SbGaO2S (space group P4mm) / RPA@r2SCAN (remark: doubtful: it includes the strain energy of another functional's geometry) / formation energy from the elements -1.3 eV per atom
In5SbS9 (space group P31m) / SCAN+rVV10 / formation energy from the elements -0.7 eV per atom
ordered Ga0.25Al0.75As0.25Sb0.75 (space group P3m1) / PBEsol / formation energy from the elements -0.1 eV per atom
Pd-Ni-Au-In compound PdNiAuIn (space group Pmmm) / vdW-DF2 / formation energy from the elements -0.1 eV per atom
lanthanum diantimonide (LaSb2) (space group P4/nmm) / PBEsol / formation energy from the elements -0.8 eV per atom [measured: LaSb2 (Cmce): formation enthalpy -276 kJ/mol, or -0.954 eV/atom (300 K, direct-reaction isoperibol calorimetry)]
ordered TaReSe2.5Te1.5 (space group P3m1) / rev-vdW-DF2 / formation energy from the elements -0.3 eV per atom
Ni-In compound Ni2In (space group C2/m) / PBEsol / formation energy from the elements 0.0 eV per atom
ordered AgAl0.25Ga0.75Se2 (space group C2) / SevenNet-l3i5 (machine-learned potential) / formation energy from the elements -0.5 eV per atom